First-principles data

With DFT-HSE06, we obtain for Mg3Au2Sn in P4/mmm a theoretical energy band gap of 0.0 eV.

With DFT-HSE06, we obtain for PuCe₂Ba₃O₉ in No. 164 a theoretical energy band gap of 3.0 eV.

With DFT-HSE06, we obtain for SiP in R-3m a theoretical energy band gap of 1.1 eV. Measurements on SiP (Cmc21) find a band gap of 1.71 eV.

Calculations on NpMgCa₂N₄ in No. 139 with DFT-HSE06 yield a theoretical energy band gap of 2.9 eV.

With DFT-HSE06, we obtain for FePaV2O6 in P1 a theoretical energy band gap of 1.8 eV.

With DFT-HSE06, we obtain for Zr₂CrLaN₄ in No. 63 a theoretical energy band gap of 0.0 eV.

With DFT-HSE06, we obtain for CdNiCs₂H₆ in No. 225 a theoretical energy band gap of 2.4 eV.

Calculations on Cs₃BiCl₆ (cesium hexachlorobismuthate(III)) in No. 15 with DFT-HSE06 yield a theoretical energy band gap of 4.7 eV.